Computed values

HSE06 gives Sr4Ca3 (space group No. 139) a theoretical band gap of 0.00 eV.

HISS predicts that 1T-PdSe2(11-20) (space group No. 164) (7.5 Å thick film) has a theoretical band gap of 0.00 eV. Measurements on bulk PdSe2 (layered pentagonal, Pbca) find a band gap of 0.5 eV (optical transmission and reflection).

r²SCAN+rVV10 predicts that the (100) surface of BaCoSi2 (space group Pmmn) (7.7 Å film) has a theoretical band gap of 0.00 eV.

HSE06 predicts that YZr5N6 (space group No. 12) has a theoretical band gap of 0.00 eV.

HSE03 gives SrZnO2(100) (space group No. 62) (5.8 Å thick film) (remark: doubtful: the cells may differ in a second way, such as a distortion that only some of them made, so their differences needn't come from the stated change) a theoretical band gap of 2.75 eV. Experimentally, SrZnO2 (Pnma) has a band gap of 3.95 eV (nanostructure, optical absorption edge).

LDA predicts that a slab cut parallel to the (10-10) plane of Ni2InGa2 (approximately 11 Å thick, indexed in the ordered unit cell, with Pb on the outermost Ga sites) has a theoretical band gap of 0.00 eV.

HSE06 predicts that a slab cut parallel to the (11-20) plane of CoCu2Al (~8 Å thick, outermost Al replaced by In) has a theoretical band gap of 0.00 eV.

PBEsol+DMFT predicts that V2Mn3CoSi2 (space group R3m) has a theoretical band gap of 0.00 eV.

HSE06 predicts that IrRh2Zn(100) (space group No. 119) (3.8 Å thick film) has a theoretical band gap of 0.00 eV.

PBEsol predicts that SrNi2Mg3 (space group P6/mmm) has a theoretical band gap of 0.00 eV.

HSE06 predicts that Co2ZnSi(110) (space group No. 123) (15.2 Å thick film) has a theoretical band gap of 0.00 eV.

PBEsol predicts that FeIr2Pd(11-20) (space group No. 160) (6.7 Å thick film) has a theoretical band gap of 0.00 eV.